{"compound": "Sc4CS2", "space_group": "Cmmm", "method": "HSE03", "average DOS within approximately ±0.2 eV of the Fermi level [states/eV per atom]": 0.406}
{"compound": "SrMgPd6", "space_group": "P4/mmm", "method": "DFT (LDA)", "average DOS within approximately ±0.2 eV of the Fermi level [states/eV per atom]": 0.914}
{"compound": "TiCu2Ir", "space_group": "Fm-3m", "method": "DFT (r2SCAN)", "average DOS within approximately ±0.2 eV of the Fermi level [states/eV per atom]": 1.364, "average vF [10⁵ m/s]": 2.315, "Drude plasma energy ħω_p averaged over directions [eV]": 4.759, "ρ × λ (directional average) [10⁻¹⁶ Ω m²]": 7.066}
{"compound": "Ca2PdIn", "space_group": "P4/mmm", "method": "rev-vdW-DF2", "average DOS within approximately ±0.2 eV of the Fermi level [states/eV per atom]": 0.483}
{"compound": "LuFe2Si2", "space_group": "I4/mmm", "method": "PBEsol+SOC", "average DOS within approximately ±0.2 eV of the Fermi level [states/eV per atom]": 0.974}
{"compound": "CaCu2GaSi", "space_group": "I4mm", "method": "rMS-RPBEl", "average DOS within approximately ±0.2 eV of the Fermi level [states/eV per atom]": 0.392}
{"compound": "Sc3Ru2In3", "space_group": "P-62m", "method": "DFT-PBEsol", "average DOS within approximately ±0.2 eV of the Fermi level [states/eV per atom]": 0.700, "modulus of rigidity (Hill average) [GPa]": 45.36, "polycrystalline Young's modulus (Hill) [GPa]": 118.6, "C11 [GPa]": 170.9, "C12 [GPa]": 86.64, "C13 [GPa]": 64.54}
{"compound": "In2AlNAs2", "space_group": "Cm", "method": "vdW-DF3-opt2", "average DOS within approximately ±0.2 eV of the Fermi level [states/eV per atom]": 0.036}
{"compound": "beta-ErH2", "space_group": "Fm-3m", "method": "LDA+U", "average DOS within approximately ±0.2 eV of the Fermi level [states/eV per atom]": 2.299, "average vF [10⁵ m/s]": 0.522, "electron spin polarization in an energy window around EF [%]": -90.06, "maximum local spin moment [μ_B]": 2.505, "observed": "ordered moment = 2.75 μB (powder, for Er, 166Er Mössbauer hyperfine field)"}
{"compound": "AgCu5", "space_group": "P4/mmm", "method": "SCAN+rVV10", "average DOS within approximately ±0.2 eV of the Fermi level [states/eV per atom]": 0.284}
{"compound": "Zr5Si", "space_group": "Cmmm", "system": "at the lattice parameters of Ta5Si", "method": "BEEF-vdW", "average DOS within approximately ±0.2 eV of the Fermi level [states/eV per atom]": 1.222}
{"compound": "CaRhZn2", "space_group": "R3m", "system": "on the lattice of CaAgZn2", "method": "hybrid DFT (HSE06)", "average DOS within approximately ±0.2 eV of the Fermi level [states/eV per atom]": 0.407, "average vF [10⁵ m/s]": 6.096}